Simulation summary

| Crystal | Symmetry | Case | experiment | Functional | Result |
|---|---|---|---|---|---|
| PtPd2NiSi4 | Pm | -1% uniaxial strain parallel to [100] | - | DFT (PBE) | density of states within about 0.2 eV of the Fermi energy 0.277 states/eV per atom |
| Zn3P2 | Pn-3m | - | Zn3P2 (P42/nmc): formation enthalpy -160 kJ/mol, or -0.33 eV/atom (298 K, thermochemical tables) | DFT (PBEsol) | ΔHf 0.01 eV/atom |
| SrTi2PbO6 | P4/mmm | under 2 GPa pressure | - | hybrid DFT (HSE06) | calculated direct gap Eg,dir 3.385 eV |
| Sr2FeOsO6 | P4/mmm | P4/mmm configuration, 67% heteroatomic pairs | - | PET-OMat-S (machine-learned potential) | cell volume per atom 12.6 Å3/atom |
| Sc3Al2N5 | Immm | - | - | DFT (PBEsol) | hole effective mass (harmonic mean over directions) 0.408 m_0; Hill-averaged shear modulus GH 161.4 GPa; VRH Young's modulus 391.5 GPa |
| Ga2AlBN4 | Pm | - | - | DFT (LDA) | electron effective mass m* 0.36 m_0 |
| In4Cl3Br | P4/mmm | - | - | DFT (PBEsol) | volumetric mass density 5.022 g/cm³; average nearest-neighbor distance 3.248 Å; length of lattice vector a 3.768 Å; unit-cell parameter c 15.03 Å; avg. 1NN shell distance (In site) 3.406 Å |
| Ba2AgSb | Fm-3m | (110) plane strained biaxially by -0.5% | - | PBE+D3(BJ) | cell volume per atom 34.7 Å3/atom |
| Na4Mn4PAs3 | Pmm2 | FM ordering | - | DFT (r2SCAN) | magnetic moment per atom 0.80 μB per atom |
| zinc-blende BP | F-43m | (001) plane strained biaxially by +2.25% | - | DFT (PBEsol) | minimum optical phonon frequency ω_min at the Γ point (imaginary modes negative) 796.3 cm^-1 |
| stannite Cu2HgGeS4 | I-42m | -2% biaxial strain in the (001) plane | - | SevenNet-0 (machine-learned potential) | elastic strain energy 3.629 meV/atom; average in-plane stress (σxx + σyy)/2 (tensile > 0) -1.413 GPa |
| TiTaC2 | C2/m | +2.25% uniaxial strain parallel to [001] | - | PET-OMAD-S (machine-learned potential) | elastic strain energy 5.866 meV/atom; σ_uniaxial (tensile > 0) 8.199 GPa |
| SnMoS4 | Imma | - | - | MACE-MPA-0 (machine-learned potential) | ΔHf -0.43 eV/atom |
| CdCu2O3 | P3m1 | - | - | DFT (PBE) | magnetic moment per atom 0.19 μB per atom |
| LiOH | P4/nmm | - | volume 9.08 Å³/atom (diffraction) | PBE+D3(BJ) | cell volume per atom 8.3 Å3/atom |
| Ta2Al3C4 | P63/mmc | - | - | PET-OMAD-S (machine-learned potential) | bulk modulus 214 GPa |